Simulation summary

A neutral Ir vacancy (site 1 of 2) in Ir4ZnAlB4 (C2/m) (30-atom cell, from the pure elements) was studied in PET-OMat-S (machine-learned potential) (remark: doubtful: it relaxed to a cell whose proportions differ from the given one's by over 8%), where its formation energy E_f equals 2.58 eV. Within GGA-PBE, a SrCa₂F₆(110) slab (#71) (t_film = 13.0 Å) is found to have an electron affinity of 1.38 eV. CoNi₃GeSi₃ (#44) was studied in AM05, where its average DOS within approximately ±0.4 eV of the Fermi level equals 0.266 states/eV per atom. a Mg₂CdZnO₄(11-20) slab (#156) (t_film = 5.0 Å) was studied in GGA-PBEsol, where its ⟨dNN⟩ equals 1.938 Å, its slab thickness between the outermost nuclei equals 3.714 Å and its min. internuclear distance equals 1.855 Å. Within GGA-PBEsol, SrCaNbTiO₆ (#47) is found to have an atomic volume of 12.2 Å³ per atom. a hcp Ag(0001) slab (#194) (t_film = 7.1 Å) was studied in SCC-DFTB (tight binding), where its average DOS within approximately ±0.2 eV of the Fermi level equals 0.374 states/eV per atom. a GeSiO₄(100) slab (#65) (t_film = 15.3 Å) was studied in HSE06@PBE, where its calculated energy band gap equals 4.40 eV. Within PET-OMat-S (machine-learned potential), SiGe₇ (#215) is found to have an incompressibility of 58 GPa. A (0001) thin film of Fe₃Sn (with a thickness of about 8 Å) was studied in optB88-vdW, where its vacuum work function equals 4.47 eV. Within HSE06, a (010) film of ScInN2 (about 9 Å thick, with Y for the outermost Sc) is found to have an ionization potential of 4.01 eV. Pb₂GeSi₃C₃Sn₃ (#8) was studied in LDA, where its ΔEf equals 0.57 eV per atom. Within TPSS, a freestanding sheet of BiSb₃SeSTe₄ is found to have an electron affinity of 4.37 eV. Within HSE06, the neutral Hᵢ defect in Pb₃Ti₂SnO₉ (#99) (periodic cell with 30 atoms) (remark: doubtful) is found to have a calculated widest DOS gap near the Fermi level EF of 0.784 eV. a CoCuAl₂(110) slab (#123) (t_film = 6.0 Å) was studied in GGA-PBEsol, where its ⟨dNN⟩ equals 2.447 Å, its slab thickness between the outermost nuclei equals 4.186 Å and its min. internuclear distance equals 2.372 Å. Within GGA-PBEsol, the (110) surface of Mg3ZnO4 (P4/mmm) (8.5 Å film) is found to have an electron affinity of 2.43 eV. A sheet of rhombohedral Sb2Se3 (R-3m) (3 layers) was studied in rev-vdW-DF2, where its ionization potential equals 5.30 eV. Measurements on Sb2Se3 (orthorhombic, Pbnm setting, Pnma) find an ionisation energy of 5.13 eV ((100) face, XPS valence band edge and secondary electron cut-off).